Crystal & Space group & Case & Method & Remark & Result & experiment \\
\hline
Ga5Al3N7P & P3m1, no. 156 & - & HISS+SOC & doubtful: the k-points may have missed a band edge, or a crossing of bands & calculated smallest direct gap 0.175 eV & - \\
Cu2CdSiSe2Te2 & Fmm2, no. 42 & - & PBEsol0 & - & calculated smallest direct gap 1.847 eV & - \\
TiPt2S2Se4 & P3m1, no. 156 & - & HISS & - & calculated smallest direct gap 0.833 eV & - \\
ZnAlAsS & R3m, no. 160 & (0001) biaxial strain, ε = -2.4% & DFT-HSE06 & - & calculated smallest direct gap 2.263 eV & - \\
BiSbO4 & I41/a, no. 88 & - & DD-r²SCANH & - & calculated smallest direct gap 4.434 eV & - \\
Sn3SSe2 & C2/m, no. 12 & lattice parameters set to Pb3SSe2 values & HISS+SOC & doubtful: the gap is so narrow that the bands may be crossed or inverted & calculated smallest direct gap 0.238 eV & - \\
Mg4CdZnO6 & P-3m1, no. 164 & uniaxial strain ε = -2.4% along [0001] & DFT-HSE06 & - & calculated smallest direct gap 4.054 eV & - \\
MgZn2O3 & I-4m2, no. 119 & (001) biaxial strain, ε = -2% & DFT-HSE06 & - & calculated smallest direct gap 3.153 eV & MgZn2O3 (alloy, P63mc): band gap 3.99 eV (film, optical transmission) \\
Ag2RhO2F & P-3m1, no. 164 & - & B3LYP & - & calculated smallest direct gap 1.532 eV & - \\
Mg4SeTe3 & Cmmm & - & DFT-PBEsol & - & calculated smallest direct gap 0.405 eV & - \\
SrInGeH & P3m1 & on the lattice of SrInSnH & DFT-HSE06 & - & calculated smallest direct gap 0.457 eV & - \\
Cu4TiTe4 & I-42m, no. 121 & - & DFT-PBEsol & - & calculated smallest direct gap 1.166 eV & - \\
In3GaS3Se3 & R3, no. 146 & (0001) biaxial strain, ε = -2% & HSE12 & - & calculated smallest direct gap 0.741 eV; elastic strain energy 9.482 meV per atom; ⟨σ_∥⟩ (tension positive) -3.408 GPa & - \\
InMoO4F & C2/m, no. 12 & under an applied pressure of 6 GPa & DD-RSH-CAM & - & calculated smallest direct gap 7.173 eV & - \\
In2S3 & C2/m & - & M08-HX & - & calculated smallest direct gap 4.327 eV & In2S3 (β, I41/amd): smallest direct gap 2.0 eV (300 K, optical) \\
LiCaN & P42/mmc, no. 131 & - & GW (G₀W₀@r²SCAN) & - & calculated smallest direct gap 2.388 eV & - \\
tetragonal SiS2 & - & - & QSGW & - & calculated smallest direct gap 5.104 eV & - \\
RbScO2 & P63/mmc, no. 194 & uniaxial strain ε = -1% along [1-100] & DFT-r2SCAN & - & calculated smallest direct gap 4.417 eV & - \\
Ba2LuO3F & P4/nmm, no. 129 & - & AM05 & - & calculated smallest direct gap 3.173 eV & - \\
ZnTe & - & uniaxial strain ε = +1% along [111] & DFT-HSE06 & - & calculated smallest direct gap 2.191 eV & unstrained ZnTe (F-43m): band gap 2.26 eV \\
YInSe2 & R-3m, no. 166 & - & DFT-PBEsol & - & calculated smallest direct gap 1.294 eV & - \\
Ge2N2O & Cmc21, no. 36 & uniaxially strained by +2% along [010], zero transverse strain & BEEF-vdW & - & calculated smallest direct gap 2.617 eV & - \\
CsNaPH & P3m1 & at 1 GPa & DFT-HSE06 & - & calculated smallest direct gap 2.178 eV & - \\
CdZn2S3 & I-4m2 & +0.75% biaxial strain in the (001) plane & PBE0 & - & calculated smallest direct gap 3.436 eV & - \\